DFT results

[PBEsol] ScZr2Si in I-4m2, on the lattice of ScZr2Al: lowest zone-centre optic mode frequency (negative when imaginary) = 121.9 cm⁻¹
[PBEsol] MgCeSn in I4/mmm: net spin moment = 0.29 μ_B/atom
[WC] ordered Hf₀.₇₅Ti₀.₂₅C in P4/mmm: E_f = -0.94 eV per atom
[TASK] 2H-MoTe₂ in P6₃/mmc, ε_[11̄00] = -0.5%, uniaxial: calculated smallest direct gap = 1.152 eV [experiment: MoTe2 (P63/mmc): smallest direct gap = 1.06 eV (roughly, as the A exciton's energy, at an unstated temperature, by spectroscopic ellipsometry, on exfoliated multilayer flakes)]
[MACE-MPA-0 (machine-learned potential)] Ba₄Mn₄Sn₃Ge in I4mm (remark: not the ground state): C44 = 16.18 GPa, ν (Hill average) = 0.247, longitudinal sound speed in the polycrystalline material = 3.246 km s⁻¹, transverse acoustic velocity v_T in polycrystalline form = 1.883 km s⁻¹, Debye characteristic temperature from elastic data = 200.7 K
[PBEsol] Ag₂Sb₂SeS₅ in Cm: E_f = -0.07 eV per atom
[HSE06] Cs₅AgCl₄ in I4/mmm, ε_[001] = -0.8%, uniaxial: volume = 45.9 Å³ per atom
[HSE06+BSE] SrCaSSe in R3m: index of refraction at 589 nm (excitons included) = 2.468
[HSE06] Ba₂CuAuO₄ in P4/mmm, biaxially strained by -2% in the (100) plane (remark: doubtful: the cells may be in different spin or electronic states, so their differences needn't come from the stated change; without LO-TO splitting): maximum zone-center phonon frequency (no LO-TO splitting) = 604 cm⁻¹
[PBEsol] CsRb4Cl5 in Immm: Debye characteristic temperature from elastic data = 163.4 K
[HSE06] V₅Mo₂ in I4/mmm, P = 10 GPa: calculated E_gap = 0.00 eV
[PBEsol] Mg3PBr3 in Pm-3m: effective mass of electrons = 0.29 m₀
[r2SCAN+D4] LaN in I-43m: calculated E_gap = 0.83 eV
[r2SCAN] Mo₂TiSi₃ in Amm2: lowest zone-centre optic mode frequency (negative when imaginary) = 113.4 cm⁻¹
[LDA] ordered Sn₀.₅Ge₀.₅ in R3̄m, P = 2 GPa: electronic density of states near the Fermi level (within about 0.2 eV) = 0.172 states/eV per atom, mean carrier speed at the Fermi energy = 5.165 10⁵ m/s
[MACE-MPA-0 (machine-learned potential)] AlInGa₂S₄Se₂ in P1: volume = 25.2 Å³ per atom
[PET-OMat-S (machine-learned potential)] Cs2AuCdI in P4/nmm, at 6 GPa (remark: without LO-TO splitting): maximum zone-center phonon frequency (no LO-TO splitting) = 125 cm⁻¹
[HSE06] YScO₄ in Cm, P = 3 GPa: calculated E_gap = 5.41 eV
[PET-OMat-S (machine-learned potential)] Pb2Sn2Se2TeS in Pmm2: E_f = -0.44 eV per atom
[LDA] rhombohedral BN, P = 2 GPa: calculated E_gap = 3.80 eV [experiment: BN (3-layer polytype, R3m) at ambient pressure: optical gap = 5.95 eV (8 K, micro-photoluminescence)]
[MGGAC] W₃VN₄ in P3m1: calculated E_gap = 0.00 eV
[PBEsol] Mg2Y2AgAu3 in I4mm: lowest zone-centre optic mode frequency (negative when imaginary) = 45.34 cm⁻¹
[HSEsol] V6Mo3W in Amm2: calculated E_gap = 0.00 eV
[HSE12s+SOC] ZrV₂C in P6₃/mmc: electronic density of states near the Fermi level (within about 0.2 eV) = 0.829 states/eV per atom